{"compound": "CaCo4Sn6", "space_group": "I-42m, tetragonal", "method": "PET-OMat-S (machine-learned potential)", "G_VRH [GPa]": 50.79, "polycrystalline Young's modulus (Hill) [GPa]": 129.6, "elastic stiffness constant C11 [GPa]": 177.8, "elastic stiffness constant C12 [GPa]": 42.80, "elastic stiffness constant C13 [GPa]": 58.71, "elastic stiffness constant C33 [GPa]": 190.7}
{"compound": "Ni2PtAgCu4", "space_group": "Pmm2", "method": "SevenNet-l3i5 (machine-learned potential)", "G_VRH [GPa]": 44.83, "polycrystalline Young's modulus (Hill) [GPa]": 122.3, "Γ-point frequency of the computational cell's topmost phonon branch [1/cm]": 247.2, "mixing enthalpy with respect to Pmm2 Ni3AgCu4 and Pmm2 Pt3AgCu4 [meV per atom]": 4.406, "Poisson's ratio (Voigt–Reuss–Hill average)": 0.364, "polycrystalline P-wave velocity [km s⁻¹]": 4.384}
{"compound": "HfTi2Fe3IrRh2Ga3", "space_group": "Cm, monoclinic", "method": "MACE-MPA-0 (machine-learned potential)", "G_VRH [GPa]": 83.45, "polycrystalline Young's modulus (Hill) [GPa]": 217.8, "Γ-point frequency of the computational cell's topmost phonon branch [1/cm]": 234.7, "mixing enthalpy with respect to Imm2 HfTi2Fe3Rh3Ga3 and Imm2 HfTi2Fe3Ir3Ga3 [meV per atom]": -0.434, "Poisson's ratio (Voigt–Reuss–Hill average)": 0.305, "polycrystalline P-wave velocity [km s⁻¹]": 5.337}
{"compound": "Ba3FeNb2O9", "space_group": "P-3m1, trigonal", "method": "SevenNet-l3i5 (machine-learned potential)", "G_VRH [GPa]": 36.33, "polycrystalline Young's modulus (Hill) [GPa]": 99.47, "elastic stiffness constant C11 [GPa]": 200.8, "elastic stiffness constant C12 [GPa]": 96.19, "elastic stiffness constant C13 [GPa]": 81.57, "elastic stiffness constant C33 [GPa]": 219.5}
{"compound": "ScNi5Al4", "space_group": "P4/mmm, tetragonal", "method": "PET-OMat-S (machine-learned potential)", "G_VRH [GPa]": 62.33, "polycrystalline Young's modulus (Hill) [GPa]": 163.2, "elastic stiffness constant C11 [GPa]": 178.4, "elastic stiffness constant C12 [GPa]": 125.4, "elastic stiffness constant C13 [GPa]": 116.3, "elastic stiffness constant C33 [GPa]": 210.6}
{"compound": "GaAl3P2Sb2", "space_group": "Cm, monoclinic", "method": "DFT (PBEsol)", "G_VRH [GPa]": 36.68, "polycrystalline Young's modulus (Hill) [GPa]": 93.03, "Poisson's ratio (Voigt–Reuss–Hill average)": 0.268, "empirical-model Hv [GPa]": 5.539, "polycrystalline P-wave velocity [km s⁻¹]": 5.450}
{"compound": "Ni7Cu3", "space_group": "C2/m, monoclinic", "method": "EAM (force field)", "G_VRH [GPa]": 80.82, "polycrystalline Young's modulus (Hill) [GPa]": 208.4, "Poisson's ratio (Voigt–Reuss–Hill average)": 0.289, "polycrystalline P-wave velocity [km s⁻¹]": 5.522, "transverse sound velocity vt of the polycrystalline aggregate [km s⁻¹]": 3.006, "Debye temperature from elastic constants [K]": 446.6}
{"compound": "BaSr3Cu4O8", "space_group": "Cm, monoclinic", "method": "MACE-MPA-0 (machine-learned potential)", "G_VRH [GPa]": 37.82, "polycrystalline Young's modulus (Hill) [GPa]": 98.51, "Γ-point frequency of the computational cell's topmost phonon branch [1/cm]": 545.7, "mixing enthalpy with respect to Cmcm SrCuO2 and Cmcm BaCuO2 [meV per atom]": 12.41, "Poisson's ratio (Voigt–Reuss–Hill average)": 0.302, "polycrystalline P-wave velocity [km s⁻¹]": 5.029}
{"compound": "CaMg5La2", "space_group": "I4/mmm, tetragonal", "method": "PET-OMAD-S (machine-learned potential)", "G_VRH [GPa]": 15.53, "polycrystalline Young's modulus (Hill) [GPa]": 40.13, "elastic stiffness constant C11 [GPa]": 51.53, "elastic stiffness constant C12 [GPa]": 14.23, "elastic stiffness constant C13 [GPa]": 29.19, "elastic stiffness constant C33 [GPa]": 41.32}
{"compound": "Sr3RhC3P2N", "space_group": "Pm", "method": "PET-OMat-S (machine-learned potential)", "G_VRH [GPa]": 14.87, "polycrystalline Young's modulus (Hill) [GPa]": 38.45, "Poisson's ratio (Voigt–Reuss–Hill average)": 0.293, "polycrystalline P-wave velocity [km s⁻¹]": 3.744, "transverse sound velocity vt of the polycrystalline aggregate [km s⁻¹]": 2.026, "Debye temperature from elastic constants [K]": 240.6}
{"compound": "CsTiTeSe", "space_group": "Cc, monoclinic", "method": "DFT (PBEsol)", "G_VRH [GPa]": 5.74, "polycrystalline Young's modulus (Hill) [GPa]": 15.05, "Γ-point frequency of the computational cell's topmost phonon branch [1/cm]": 341.4, "largest atomic spin magnetic moment [Bohr magnetons]": 0.806, "mixing enthalpy with respect to C2/c CsTiTe2 and C2/c CsTiSe2 [meV per atom]": 3.703, "Poisson's ratio (Voigt–Reuss–Hill average)": 0.311}
{"compound": "TiV3C2AsP", "space_group": "Cm, monoclinic", "method": "PET-OMat-S (machine-learned potential)", "G_VRH [GPa]": 116.3, "polycrystalline Young's modulus (Hill) [GPa]": 290.6, "Γ-point frequency of the computational cell's topmost phonon branch [1/cm]": 636.0, "mixing enthalpy with respect to P3m1 TiV3C2P2 and P3m1 TiV3C2As2 [meV per atom]": 7.538, "Poisson's ratio (Voigt–Reuss–Hill average)": 0.249, "polycrystalline P-wave velocity [km s⁻¹]": 7.766}
{"compound": "Al4P2AsSb", "space_group": "P3m1, trigonal", "method": "MACE-MPA-0 (machine-learned potential)", "G_VRH [GPa]": 34.37, "polycrystalline Young's modulus (Hill) [GPa]": 89.90, "elastic stiffness constant C11 [GPa]": 121.7, "elastic stiffness constant C12 [GPa]": 56.95, "elastic stiffness constant C13 [GPa]": 50.20, "elastic stiffness constant C33 [GPa]": 144.8}
{"compound": "Sn3P2Se6", "space_group": "P-3, trigonal", "method": "DFT (r2SCAN)", "G_VRH [GPa]": 11.10, "polycrystalline Young's modulus (Hill) [GPa]": 30.09, "elastic stiffness constant C11 [GPa]": 50.28, "elastic stiffness constant C12 [GPa]": 34.52, "elastic stiffness constant C13 [GPa]": 22.33, "elastic stiffness constant C33 [GPa]": 53.71}
{"compound": "Ni2Pt2Al5Si3", "space_group": "Fmm2", "method": "MACE-MPA-0 (machine-learned potential)", "G_VRH [GPa]": 47.55, "polycrystalline Young's modulus (Hill) [GPa]": 127.7, "Γ-point frequency of the computational cell's topmost phonon branch [1/cm]": 340.5, "mixing enthalpy with respect to P4/mmm NiPtAl4 and P4/mmm NiPtSi4 [meV per atom]": -84.79, "Poisson's ratio (Voigt–Reuss–Hill average)": 0.343, "polycrystalline P-wave velocity [km s⁻¹]": 5.553}
{"compound": "NbV2B6", "space_group": "R-3m, rhombohedral", "method": "SevenNet-l3i5 (machine-learned potential)", "G_VRH [GPa]": 149.7, "polycrystalline Young's modulus (Hill) [GPa]": 384.1, "Γ-point frequency of the computational cell's topmost phonon branch [1/cm]": 888.9, "mixing enthalpy with respect to P6/mmm VB2 and P6/mmm NbB2 [meV per atom]": 36.17, "Poisson's ratio (Voigt–Reuss–Hill average)": 0.283, "polycrystalline P-wave velocity [km s⁻¹]": 9.349}
{"compound": "In2Al3PAs4", "space_group": "Cm, monoclinic", "method": "MACE-MPA-0 (machine-learned potential)", "G_VRH [GPa]": 29.71, "polycrystalline Young's modulus (Hill) [GPa]": 78.18, "Poisson's ratio (Voigt–Reuss–Hill average)": 0.316, "empirical-model Hv [GPa]": 4.486, "polycrystalline P-wave velocity [km s⁻¹]": 5.092, "transverse sound velocity vt of the polycrystalline aggregate [km s⁻¹]": 2.642}
{"compound": "Cr4Fe5", "space_group": "I4/mmm, tetragonal", "method": "PET-OMat-S (machine-learned potential)", "G_VRH [GPa]": 89.52, "polycrystalline Young's modulus (Hill) [GPa]": 225.9, "elastic stiffness constant C11 [GPa]": 257.5, "elastic stiffness constant C12 [GPa]": 103.9, "elastic stiffness constant C13 [GPa]": 108.4, "elastic stiffness constant C33 [GPa]": 268.2}
{"compound": "Y2Si2O7", "space_group": "P4_32_12, tetragonal", "measured": "Y2Si2O7 (C2/m): shear modulus 65 GPa; Y2Si2O7 (beta (type C), C2/m): Young's modulus 188 GPa (ceramic, 300 K, nanoindentation)", "method": "SevenNet-0+D3(BJ) (machine-learned potential)", "G_VRH [GPa]": 63.69, "polycrystalline Young's modulus (Hill) [GPa]": 167.2, "elastic stiffness constant C11 [GPa]": 272.1, "elastic stiffness constant C12 [GPa]": 100.2, "elastic stiffness constant C13 [GPa]": 75.98, "elastic stiffness constant C33 [GPa]": 288.3}
{"compound": "SrCuBi", "space_group": "Cmcm, orthorhombic", "method": "PET-OMat-S (machine-learned potential)", "G_VRH [GPa]": 26.92, "polycrystalline Young's modulus (Hill) [GPa]": 66.09, "Poisson's ratio (Voigt–Reuss–Hill average)": 0.227, "polycrystalline P-wave velocity [km s⁻¹]": 3.289, "transverse sound velocity vt of the polycrystalline aggregate [km s⁻¹]": 1.953, "Debye temperature from elastic constants [K]": 211.4}
{"compound": "MnRu3", "space_group": "Pmmn, orthorhombic", "method": "PET-OMat-S (machine-learned potential)", "G_VRH [GPa]": 151.6, "polycrystalline Young's modulus (Hill) [GPa]": 373.4, "Poisson's ratio (Voigt–Reuss–Hill average)": 0.232, "polycrystalline P-wave velocity [km s⁻¹]": 6.192, "transverse sound velocity vt of the polycrystalline aggregate [km s⁻¹]": 3.659, "Debye temperature from elastic constants [K]": 511.5}
{"compound": "Ba3CaMg", "space_group": "Cmcm, orthorhombic", "method": "PET-MAD-S 1.6 (machine-learned potential)", "G_VRH [GPa]": 5.58, "polycrystalline Young's modulus (Hill) [GPa]": 14.21, "Poisson's ratio (Voigt–Reuss–Hill average)": 0.274, "polycrystalline P-wave velocity [km s⁻¹]": 2.384, "transverse sound velocity vt of the polycrystalline aggregate [km s⁻¹]": 1.330, "Debye temperature from elastic constants [K]": 119.5}
{"compound": "IrRh2CoAl4", "space_group": "R-3m, rhombohedral", "method": "SevenNet-0 (machine-learned potential)", "G_VRH [GPa]": 35.37, "polycrystalline Young's modulus (Hill) [GPa]": 100.1, "elastic stiffness constant C11 [GPa]": 267.5, "elastic stiffness constant C12 [GPa]": 166.7, "elastic stiffness constant C13 [GPa]": 151.8, "elastic stiffness constant C33 [GPa]": 277.6}
{"compound": "HfSnO4", "space_group": "Cmmm, orthorhombic", "method": "vdW-DF2", "G_VRH [GPa]": 89.13, "polycrystalline Young's modulus (Hill) [GPa]": 228.3, "Poisson's ratio (Voigt–Reuss–Hill average)": 0.281, "polycrystalline P-wave velocity [km s⁻¹]": 6.227, "transverse sound velocity vt of the polycrystalline aggregate [km s⁻¹]": 3.436, "Debye temperature from elastic constants [K]": 481.8}
{"compound": "FeCo4Pt5", "space_group": "Pmmm", "method": "EAM (force field)", "G_VRH [GPa]": 64.56, "polycrystalline Young's modulus (Hill) [GPa]": 177.2, "Poisson's ratio (Voigt–Reuss–Hill average)": 0.372, "polycrystalline P-wave velocity [km s⁻¹]": 4.407, "transverse sound velocity vt of the polycrystalline aggregate [km s⁻¹]": 1.987, "Debye temperature from elastic constants [K]": 284.7}
{"compound": "Ni6Mn5Fe", "space_group": "C2/m, monoclinic", "method": "MEAM (force field)", "G_VRH [GPa]": 59.58, "polycrystalline Young's modulus (Hill) [GPa]": 159.3, "Γ-point frequency of the computational cell's topmost phonon branch [1/cm]": 274.9, "mixing enthalpy with respect to P2/m NiFe and P2/m NiMn [meV per atom]": -2.980, "Poisson's ratio (Voigt–Reuss–Hill average)": 0.337, "polycrystalline P-wave velocity [km s⁻¹]": 5.463}
{"compound": "Sc3AuGa2", "space_group": "P4/mmm, tetragonal", "method": "DFT (PBEsol)", "G_VRH [GPa]": 41.03, "polycrystalline Young's modulus (Hill) [GPa]": 107.5, "elastic stiffness constant C11 [GPa]": 125.2, "elastic stiffness constant C12 [GPa]": 81.22, "elastic stiffness constant C13 [GPa]": 78.70, "elastic stiffness constant C33 [GPa]": 119.8}
{"compound": "Ga2Al2PAs3", "space_group": "Pmm2, orthorhombic", "method": "DFT (r2SCAN)", "G_VRH [GPa]": 48.21, "polycrystalline Young's modulus (Hill) [GPa]": 120.0, "Poisson's ratio (Voigt–Reuss–Hill average)": 0.244, "empirical-model Hv [GPa]": 7.280, "polycrystalline P-wave velocity [km s⁻¹]": 5.821, "transverse sound velocity vt of the polycrystalline aggregate [km s⁻¹]": 3.386}
{"compound": "SrRhNiGa2", "space_group": "I-4m2, tetragonal", "method": "PET-OMat-S (machine-learned potential)", "G_VRH [GPa]": 32.64, "polycrystalline Young's modulus (Hill) [GPa]": 84.64, "elastic stiffness constant C11 [GPa]": 110.7, "elastic stiffness constant C12 [GPa]": 49.44, "elastic stiffness constant C13 [GPa]": 56.11, "elastic stiffness constant C33 [GPa]": 83.31}
{"compound": "NiCu6Ru2", "space_group": "Immm, orthorhombic", "method": "PET-OMat-S (machine-learned potential)", "G_VRH [GPa]": 52.92, "polycrystalline Young's modulus (Hill) [GPa]": 143.8, "Γ-point frequency of the computational cell's topmost phonon branch [1/cm]": 233.8, "mixing enthalpy with respect to I4/mmm NiCu8 and I4/mmm NiRu8 [meV per atom]": 205.7, "Poisson's ratio (Voigt–Reuss–Hill average)": 0.358, "polycrystalline P-wave velocity [km s⁻¹]": 4.988}
{"compound": "LaLu7Si8O28", "space_group": "P1", "method": "DFT (PBEsol)", "G_VRH [GPa]": 69.65, "polycrystalline Young's modulus (Hill) [GPa]": 182.3, "Γ-point frequency of the computational cell's topmost phonon branch [1/cm]": 1039, "mixing enthalpy with respect to P43212 Lu2Si2O7 and P43212 La2Si2O7 [meV per atom]": 9.892, "Poisson's ratio (Voigt–Reuss–Hill average)": 0.309, "polycrystalline P-wave velocity [km s⁻¹]": 6.243}
{"compound": "CsRbZn2P2", "space_group": "P-3m1, trigonal", "method": "PET-OMAD-S (machine-learned potential)", "G_VRH [GPa]": 27.31, "polycrystalline Young's modulus (Hill) [GPa]": 66.07, "elastic stiffness constant C11 [GPa]": 104.2, "elastic stiffness constant C12 [GPa]": 27.20, "elastic stiffness constant C13 [GPa]": 10.42, "elastic stiffness constant C33 [GPa]": 56.86}